DFT results

According to GGA-PBE, CuAu-I ordered As2GaIn ([110] axis strained uniaxially by +3%) has a lattice constant a of 4.260 Å, a unit-cell edge length c of 5.938 Å, a density of 5.157 g cm⁻³, a mean nearest-neighbour distance of 2.567 Å, a shortest In–neighbor distance in the first coordination shell of 2.658 Å and a maximum distance from In to its first-shell neighbors of 2.658 Å.

At the GGA-PBE level, AgSb2Sn2 (P-3m1, No. 164) (at a pressure of 2 GPa) shows a lattice constant a of 3.300 Å, a unit-cell edge length c of 26.38 Å, a density of 7.863 g cm⁻³, a mean nearest-neighbour distance of 3.148 Å and an avg. NN distance at the Ag site (6 neighbors) of 2.921 Å.

At the r2SCAN meta-GGA level, SnGeSi2O8 (P3) shows a lattice constant a of 5.191 Å, a unit-cell edge length c of 9.152 Å, a density of 2.919 g cm⁻³, a mean nearest-neighbour distance of 1.648 Å, a shortest Ge–neighbor distance in the first coordination shell of 1.719 Å and a maximum distance from Ge to its first-shell neighbors of 1.734 Å.

At the GGA-PBEsol level, CuPtSc2V2 (P4/mmm, No. 123) shows a lattice constant a of 3.058 Å, a unit-cell edge length c of 10.25 Å, a density of 7.800 g cm⁻³ and a mean nearest-neighbour distance of 2.715 Å.

According to GGA-PBE, TaVMoSi6 (P2) has a lattice constant a of 4.677 Å, a b lattice parameter of 6.497 Å, a unit-cell edge length c of 4.686 Å, a density of 6.650 g cm⁻³, a mean nearest-neighbour distance of 2.523 Å and an interaxial angle β in the conventional cell of 119.5 °.

According to GGA-PBE, Au3K3Sb2 (R-3m, No. 166) ([0001] axis strained uniaxially by -0.75%) has a lattice constant a of 6.398 Å, a unit-cell edge length c of 21.57 Å, a density of 6.201 g cm⁻³, a mean nearest-neighbour distance of 3.059 Å, a shortest Au–neighbor distance in the first coordination shell of 2.693 Å and a maximum distance from Au to its first-shell neighbors of 2.693 Å. As measured, unstrained Au3K3Sb2 (R-3m) has a = 6.198, c = 21.52 Å (diffraction).

According to GGA-PBE, HfWN2 (P-6m2) has a lattice constant a of 2.947 Å, a unit-cell edge length c of 5.898 Å, a density of 14.61 g cm⁻³ and a mean nearest-neighbour distance of 2.211 Å.

According to r2SCAN+rVV10, GeO4Sn3 (Cm, No. 8) has a lattice constant a of 5.018 Å, a b lattice parameter of 4.547 Å, a unit-cell edge length c of 11.80 Å, a density of 6.077 g cm⁻³, a mean nearest-neighbour distance of 2.059 Å and an interaxial angle β in the conventional cell of 91.12 °.